Computed values

| Compound | Space group | Case | Method | Remark | Volume per atom [Å³ per atom] | experiment |
|---|---|---|---|---|---|---|
| aluminum nitride (AlN) | - | - | DFT (LDA) | - | 10.2 | volume = 10.43 Å³/atom (diffraction) |
| smithsonite (zinc carbonate) | - | +3% biaxial strain in the (10-10) plane | PET-OMat-S (machine-learned potential) | - | 10.2 | unstrained ZnCO3 (R-3c): volume = 9.39 Å³/atom (diffraction) |
| Ge5SiN8 | R-3m, #166 | - | PET-OMAD-S (machine-learned potential) | - | 9.6 | - |
| HfSeS | P3m1, #156 | - | vdW-DF2 | - | 26.4 | - |
| Al6W2Nb | C222, #21 | - | PET-MAD-S 1.6 (machine-learned potential) | - | 15.6 | - |
| Al2PAs | R3m, #160 | +0.75% biaxial strain in the (0001) plane | DFT-PBE | - | 22.4 | - |
| HfMg4N4 | P-43m, #215 | - | DFT-PBE | - | 13.3 | - |
| V2Ti3CN4 | R-3m, #166 | -2.4% uniaxial strain along [11-20] | DFT (LDA) | - | 8.7 | - |
| TiZr3O8 | P-4m2, #115 | - | rigid-ion Morse (force field) | doubtful | 10.8 | - |
| IrWO4 | P-6m2, #187 | - | PBE+D3(BJ) | - | 11.9 | - |
| Ga3InCdMgO8 | R3m, #160 | - | SevenNet-l3i5 (machine-learned potential) | - | 12.0 | - |
| SiN2O7 | P63/m | - | MACE-MPA-0 (machine-learned potential) | - | 10.2 | - |
| NiSi2 | Fm-3m | +3% uniaxial strain along [001] | DFT-PBEsol | - | 13.1 | unstrained NiSi2 (Fm-3m): volume = 13.17 Å³/atom (diffraction) |
| wurtzite ZnSe | P63mc | +1.5% biaxial strain in the (0001) plane | DFT-PBEsol | - | 22.9 | unstrained ZnSe (P63mc): volume = 22.39 Å³/atom (diffraction) |
| Cs2Se | P63/mmc | at 2 GPa | rVV10 | - | 37.4 | - |
| ZrPbNSb | P3m1, #156 | - | DFT-PBE | - | 24.3 | - |